| compound | space group | case | functional | volume [Å³/atom] | experiment |
|---|---|---|---|---|---|
| Nb<sub>2</sub>C<sub>3</sub> | I-43d | - | DFT (r2SCAN) | 10.3 | - |
| Tl<sub>6</sub>MgO<sub>4</sub> | R3 | - | r2SCAN+rVV10 | 21.0 | - |
| NaCr<sub>4</sub>VS<sub>8</sub> | Cm | - | DFT (r2SCAN) | 18.3 | - |
| GeF<sub>2</sub> | P2<sub>1</sub>/c | - | r2SCAN+rVV10 | 17.2 | GeF2 (P212121): volume = 16.73 Å³/atom (diffraction) |
| LiCeNi4As4 | Pmma | - | DFT (r2SCAN) | 15.9 | - |
| FeNiP | Pnma | - | DFT-PBE | 11.0 | - |
| CrNb<sub>3</sub>N<sub>4</sub> | Pm-3m | - | DFT-PBE | 10.4 | - |
| LiScCu<sub>2</sub>Sb<sub>2</sub> | P-3m1 | - | DFT (r2SCAN) | 18.2 | - |
| Be3Sc2S6 | P2/m | - | DFT (r2SCAN) | 17.8 | - |
| Ag<sub>2</sub>MnCl<sub>4</sub> | P-42m | - | r2SCAN+U+rVV10 | 25.6 | - |
| La<sub>2</sub>Rh<sub>2</sub>Pb | P4/mbm | - | DFT (r2SCAN) | 23.7 | - |
| ScSiS3 | R-3 | no spin | DFT-PBE | 24.7 | - |